Computed values

ferrous chloride (FeCl2), 2D form, lattice parameters set to CuCl2 values
functional: PBEsol
spin polarization near EF: -100 %
largest on-site spin moment: 3.421 μB

La3MnAlS7 (space group P63, No. 173), spin-polarized, FM
functional: PBEsol
ΔHf: -1.76 eV per atom

Na4Si3Ge (space group Pmm2, No. 25)
functional: TPSS
electronic density of states near the Fermi level (within about 0.2 eV): 0.261 states/eV per atom

tungsten trioxide (WO3) (space group Pbcn, No. 60)
functional: PBEsol
calculated Eg (direct): 1.397 eV
measured: WO3 (P21/c): smallest direct gap = 3.5 eV (direct optical gap, photoelectrochemical)

La2SnCl2 (space group R-3m, No. 166)
functional: optPBE-vdW
remark: doubtful: the gap is so narrow that the bands may be inverted
conduction-band effective mass: 0.37 m_0

Zr2W3Ni (space group C2, No. 5), pressure: 8 GPa
functional: HSE06
calculated energy gap: 0.00 eV

cesium hexafluorobromate (CsBrF6) (space group R-3m, No. 166)
functional: SevenNet-0 (machine-learned potential)
mean atomic volume: 21.6 Å³ per atom
measured: CsBrF6 (R-3): volume = 17.48 Å³/atom (diffraction)

W3Mo3Pt2 (space group P-4m2), -1.2% biaxial strain in the (001) plane
functional: optPBE-vdW
electronic density of states near the Fermi level (within about 0.2 eV): 0.843 states/eV per atom
elastic strain energy: 4.246 meV per atom
avg. in-plane stress (+ = tension): -3.364 GPa

Pt2Si (space group P63/mmc)
functional: PBEsol
electronic density of states near the Fermi level (within about 0.2 eV): 0.406 states/eV per atom

TiRuAl2 (space group F-43m, No. 216)
functional: r2SCAN
directionally averaged hole effective mass (harmonic mean): 0.593 m_0

Dy2S2Te (space group I4/mmm, No. 139)
functional: PBEsol
net magnetic moment μ: 1.95 μ_B/atom

MgCdSi2As4 (space group Aem2, No. 39)
functional: r2SCAN
density ρ: 4.283 g cm⁻³
avg. NN distance rNN: 2.395 angstrom
a-axis lattice constant: 8.341 angstrom
lattice constant b: 8.172 angstrom
cell parameter along the c axis: 11.21 angstrom

La2ScInO6 (space group P21/c, No. 14), pressure: 6 GPa
functional: LDA
remark: doubtful
directionally averaged hole effective mass (harmonic mean): 1.264 m_0

TaMoReSe6 (space group Cm, No. 8)
functional: SevenNet-0+D3(BJ) (machine-learned potential)
min. optical phonon freq. at Γ (imag. as negative): 40.45 1/cm

Pb4SiGe3 (space group Pmm2, No. 25)
functional: SOGGA
remark: doubtful: it relaxed to a cell whose proportions differ from the given one's by over 8%
electronic density of states near the Fermi level (within about 0.2 eV): 0.440 states/eV per atom

CrFe3Te4 (space group P-43m, No. 215), -3% equibiaxial strain in (001), other strain components zero
functional: r2SCAN
remark: doubtful
elastic strain energy: 2.550 meV per atom
avg. in-plane stress (+ = tension): -0.948 GPa

HgZn5S5Se (space group P3m1, No. 156)
functional: PBEsol
remark: without LO-TO splitting
highest Γ-point phonon frequency: 339 1/cm

gurimite (barium orthovanadate)
functional: PBEsol
conduction-band effective mass: 1.95 m_0

C12H4P2Se2 (space group P-1, No. 2)
functional: LDA
remark: doubtful: it includes the strain energy of another functional's geometry
ΔHf: 0.59 eV per atom

L12 Pd3Sn (space group Pm-3m)
functional: BEEF-vdW
mean atomic volume: 16.9 Å³ per atom
measured: volume = 15.71 Å³/atom (diffraction)

TaAu6Sb (space group P4/mmm)
functional: MACE-MPA-0 (machine-learned potential)
incompressibility: 118 GPa

Ti4ZrFe5 (space group P4/mmm, No. 123), pressure: 6 GPa
functional: PBEsol
incompressibility: 225 GPa

GeSnSTe (space group P21/m, No. 11)
functional: WC
mean atomic volume: 25.3 Å³ per atom

Co2IrNi3Ga2 (space group P-4m2, No. 115), (001) in-plane biaxial strain of +0.75%
functional: PBEsol
net magnetic moment μ: 0.53 μ_B/atom